Calculated properties

r2SCAN+rVV10, from the Fermi surface predicts that Sb$_{3}$Te$_{6}$Tl$_{2}$ (C2/m, no. 12) has an average plasma frequency of 2.59 eV.

DFT (r2SCAN) predicts that Ca$_{2}$InN (Cmcm, no. 63) has a calculated band-gap energy of 0.0 eV. When it is measured, the band gap is 0 eV (a metal, no gap).

DFT (PBEsol) predicts that C$_{2}$LuTa (R$\bar{3}$m, no. 166) has an atomic volume of 12 Å3/atom.

r2SCAN+rVV10 gives Al$_{2}$BeN$_{4}$Si (I$\bar{4}$2m, no. 121) a shear modulus of 149 GPa and an elastic modulus of 365 GPa.

DFT (r2SCAN) gives Al$_{9}$Cu$_{3}$Na (C2/m, no. 12) a crystal density of 3.73 g/cm³, an energy relative to competing phases of 44 meV/atom, an atomization energy per atom of 3.57 eV per atom and a density of states at the Fermi energy of 0.29 per eV per atom.

DFT (r2SCAN) predicts that PbSc (P4/mmm, no. 123) has an E$_{form}$ of -0.4 eV per atom.

DFT (r2SCAN) predicts that CGeNbV (P6$_{3}$mc, no. 186) (spin-orbit: if heavy) has a minimum over directions of the phonon-limited resistivity ρ at 300 K (r2SCAN, with SOC correction if any) of 29.43 μΩ cm, a ρ$_{max}$/ρ$_{min}$ over directions (r2SCAN, SOC-corrected where applicable) of 1.05, a ρ$_{ph}$(77 K) from Ziman's formula (r2SCAN, with any SOC correction) of 2.84 μΩ cm, a temperature coefficient of the phonon-limited resistivity at 300 K (r2SCAN, with any spin-orbit correction) of 0.429 % per K, a Drude relaxation time at 300 K (r2SCAN, with any spin-orbit correction) of 9.3 fs and a bare plasma frequency from the r2SCAN functional, after any correction for spin-orbit effects of 4.15 eV.

fully quasi-harmonic phonons in HSE06 (with r2SCAN's k-mesh correction) gives In$_{8}$NiSc$_{2}$ (P4/mmm, no. 123) an average linear thermal expansion coefficient at 300 K (HSE06, full QHA) of 20.9 ppm/K.

r2SCAN+U gives CaO$_{8}$V$_{3}$ (P2$_{1}$/m, no. 11) a largest atomic magnetic moment of 0.68 Bohr magnetons, a saturation magnetization of 0.00 T and an energy gain of the FM state over the most stable alternative spin configuration of -1 meV per magnetic atom.

DFT (r2SCAN) gives a (0001) slab of As$_{2}$CaGdPd$_{2}$ (P6$_{3}$/mmc, no. 194) a surface energy of 1.1 J m⁻².

DFT (r2SCAN) predicts that a (110) slab of PbPtTe (P2$_{1}$3, no. 198) has a surface energy of 0.6 J m⁻².

hybrid DFT (HSE06) gives Hf$_{3}$O$_{8}$Sn (P1, no. 1) a calculated band-gap energy of 5.3 eV.

DFT (r2SCAN) predicts that Fe$_{2}$GaIr (F$\bar{4}$3m, no. 216) has an incompressibility of 198 GPa.

DFT (r2SCAN) gives Sc4GaS3 (I4/mmm) a ρ$_{ph}$(300 K) along the best-conducting direction (r2SCAN) of 23.45 μΩ cm, a resistivity ratio of the least conductive to the most conductive direction at the r2SCAN level of 1.02, a phonon-limited resistivity at 77 K from the Ziman formula (r2SCAN) of 2.36 μΩ cm, a phonon-limited temperature coefficient of resistivity α (r2SCAN, 300 K) of 0.391 % per K, a Drude mean free time of electrons at 300 K from the r2SCAN functional of 17.9 fs and an unscreened plasma frequency ω$_{p}$ from the r²SCAN functional of 3.39 eV.

DFT (r2SCAN) predicts that Al$_{2}$La$_{3}$O$_{7}$ (I4/mmm, no. 139) has a shear modulus of 107 GPa and an elastic modulus of 271 GPa.

hybrid DFT (HSE06) gives LaBiO3 (R3c) a calculated minimum direct band gap of 4.62 eV, a calculated E$_{g}$^SOC of 4.14 eV, a crystal density of 7.37 g/cm³ and an energy relative to competing phases of 89 meV/atom.

DFT (r2SCAN) gives a (001) slab of CaRh$_{5}$Ti$_{4}$ (P4/mmm, no. 123) a surface energy of 0.8 J m⁻².

DFT (r2SCAN) predicts that P$_{3}$SbSi$_{2}$Zn$_{2}$ (C2, no. 5) has a net spin moment of 0.0 μB per atom.

DFT (r2SCAN) gives the (10-1) surface of Sc6Te2S (P21/c) a surface energy of 1.0 J m⁻².

an optimally tuned hybrid (PBE-based) predicts that Ag2InGaTe4 (I-4) has a tuned short-range Hartree–Fock exchange fraction of 30.5 % and a position variance ⟨r²⟩ − ⟨r⟩² of the tuning Wannier function of 3.31 Å².

DFT (r2SCAN) gives Al$_{3}$Cu$_{6}$Zn (P3m1, no. 156) an incompressibility of 111 GPa.

PBEsol, with the gap widened to HSE06's predicts that CdSc2S4 (Fd-3m) (carriers: electrons) has an electronic dielectric constant with a scissor shift to the HSE06 band gap of 6.2 and an ε$_{static}$ (E$_{g}$ widened to the HSE06 value) of 16.0.

hybrid DFT (HSE06) predicts that BaCaTi$_2$O$_6$ (Amm2, orthorhombic) has a calculated minimum direct band gap of 4.52 eV, a crystal density of 4.80 g/cm³ and an energy relative to competing phases of 22 meV/atom.

hybrid DFT (HSE06) predicts that CdSSeZn (R3m, no. 160) has a calculated band-gap energy of 2.2 eV. When Cd0.5Zn0.5S0.5Se0.5 (wurtzite, P63mc) is measured, the band gap is 2.45 eV (film, 300 K, optical transmission).

DFT (r2SCAN) predicts that Ba3Au8 (Immm) has a crystal density of 11.21 g/cm³, an energy relative to competing phases of 24 meV/atom, an atomization energy per atom of 3.72 eV per atom and a density of states at the Fermi energy of 0.27 per eV per atom.

DFT (r2SCAN) predicts that ScCrC2 (Pmmn) (remark: the magnetic order is undecided) has a largest atomic magnetic moment of 1.21 Bohr magnetons, a saturation magnetization of 0.31 T, a Fermi-level spin polarization magnitude of 3 % and an energy gain of the FM state over the most stable alternative spin configuration of 5 meV per magnetic atom.

DFT (r2SCAN) predicts that the (110) surface of LiLa4CuO8 (Cmmm) has a surface energy of 1.0 J m⁻².

DFT (r2SCAN) gives the (110) surface of V6AlGe (P4/mmm) a surface energy of 2.3 J m⁻².

DFT (r2SCAN) gives C$_{2}$Hf$_{2}$Zr (C2/m, no. 12) an E$_{form}$ of -0.9 eV per atom.

r2SCAN+rVV10 predicts that GeO$_{8}$Zr$_{3}$ (I$\bar{4}$2m, no. 121) has a maximum M$_{2}$ (longitudinal acoustic mode) of 0.82 10⁻¹⁵ s³/kg, a maximum Brillouin figure of merit n⁷p²/(ρv) of 24.0 10⁻⁹ m² s/kg, a pressure derivative of the average refractive index (dn/dP) of -0.48 10⁻³ per GPa and a largest stress-optical coefficient of 4.07 per TPa.

DFT (r2SCAN) gives Cd$_{2}$O$_{6}$SbSc (P2$_{1}$/c, no. 14) an incompressibility of 181 GPa.

Meep, on r2SCAN with the gap of HSE06 predicts that ferroelectric lead bismuth niobate has an efficiency of one zone of a flat lens at a wavelength of 532 nm of 54.7 %.